DFT results

compound & symmetry & case & functional & remark & result & expt. \\
\hline
Mo$_{3}$SnS$_{4}$Se$_{4}$ & #25 & (010) in-plane biaxial strain of -2.25%, no out-of-plane cell relaxation & GFN1-xTB (tight binding) & doubtful: it relaxed to a cell whose proportions differ from the given one's by over 8% & DOS within ~0.4 eV of E$_{F}$ 0.281 states/eV per atom; total energy per atom referenced to zero strain 10.35 meV/atom; mean in-plane stress (negative in compression) -3.977 GPa & - \\
KWO$_{3}$ & #221 & - & r2SCAN & - & calculated electronic band gap 0.0 eV & - \\
rock-salt titanium(III) nitride & #225 & [111] axis strained by +1.5%, remaining dimensions unchanged & PET-OMAD-S (machine-learned potential) & without LO-TO splitting & top zone-centre optical mode 522 cm-1 & - \\
Sn$_{4}$Ge$_{3}$C & #215 & - & PBE & - & mean atomic volume 26 Å³ per atom & - \\
In$_{5}$PAs$_{2}$Sb$_{2}$ & #44 & under biaxial strain of +3% in the (001) plane & PBE & - & mean atomic volume 32 Å³ per atom & - \\
scheelite strontium tungsten oxide & #88 & - & rVV10 & doubtful & CBM effective mass 2.86 m_0 & - \\
PbCu2 & I4/mmm & on the lattice of MgCu2 & PBEsol & - & DOS within ~0.2 eV of E$_{F}$ 0.380 states/eV per atom; mean carrier speed at the Fermi energy 9.288 10⁵ m/s & - \\
TiNbN2 & P4/mmm & +1.5% biaxial strain in the (001) plane & PBE & - & mean atomic volume 10 Å³ per atom & - \\
Sn (elemental tin) & #148 & - & r2SCAN & - & mean atomic volume 31 Å³ per atom & Sn (I41/amd): volume = 27.05 Å³/atom (diffraction) \\
BaSnZr$_{2}$O$_{6}$ & #123 & - & PBEsol & - & lattice constant a 4.162 Å; c 8.318 Å; ρ 6.159 g/cc; mean nearest-neighbour distance 2.246 Å; d$_{min}$(Ba–first shell) 2.943 Å; largest Ba–ligand distance in the first coordination shell 2.956 Å & - \\
InGaSSe & - & sheet, +0.5% biaxial strain in its plane & r2SCAN & - & valence band maximum below the vacuum level 6.2 eV & - \\
TiTa$_{3}$C$_{4}$ & #47 & - & optB86b-vdW & doubtful: it includes the strain energy of another functional's geometry & enthalpy of formation -0.8 eV atom⁻¹ & - \\
Hg$_{4}$SeTe$_{2}$S & #39 & - & PBE+D3 & - & enthalpy of formation -0.1 eV atom⁻¹ & - \\
willemite-II trisilicon tetranitride & - & P = 8 GPa & PBEsol & - & low-frequency dielectric constant 10 & Si3N4 (phase not stated) at ambient pressure: static permittivity = 7 (microwave) \\
AlB2N3 & P-3m1 & - & PBE+D3(BJ) & - & mean atomic volume 11 Å³ per atom & - \\
Al$_{2}$O$_{3}$ (aluminum(III) oxide) & #148 & -1% uniaxial strain parallel to [0001] & PBE+D3(BJ) & doubtful & directional harmonic mean hole mass ⟨1/m$_{h}$*⟩⁻¹ 1.596 m_0 & - \\
CoFe & #221 & +2% uniaxial strain parallel to [111] & LDA & - & magnetization M 2.2 μB/atom & unstrained CoFe (Pm-3m): saturation moment per atom = 2.5 μB (0 K) \\
Co5Ge2Si3 & P4/mmm & -0.5% biaxial strain in the (001) plane & PBE & - & mean atomic volume 11 Å³ per atom & - \\
HfTi2C3 & C2/m & - & LDA & - & DOS within ~0.4 eV of E$_{F}$ 0.168 states/eV per atom & - \\
Al$_{3}$PAsSb & #8 & - & PBE & doubtful & directional harmonic mean hole mass ⟨1/m$_{h}$*⟩⁻¹ 0.419 m_0 & - \\
Ag$_{5}$CuIn$_{2}$ & #25 & - & LDA & - & mean atomic volume 17 Å³ per atom & - \\
HfZrTi2N4 & Pmmm & -0.8% biaxial strain in the (010) plane & MACE-MPA-0 (machine-learned potential) & - & mean atomic volume 11 Å³ per atom & - \\
AlSb & F-43m & - & LAK & without LO-TO splitting & top zone-centre optical mode 317 cm-1 & highest zone-centre phonon = 319 cm⁻¹ (infrared reststrahlen reflectivity) \\
alpha-gallium mononitride & - & P = 6 GPa & Stillinger-Weber (force field) & - & mean atomic volume 11 Å³ per atom & GaN (P63mc) at ambient pressure: volume = 11.52 Å³/atom (diffraction) \\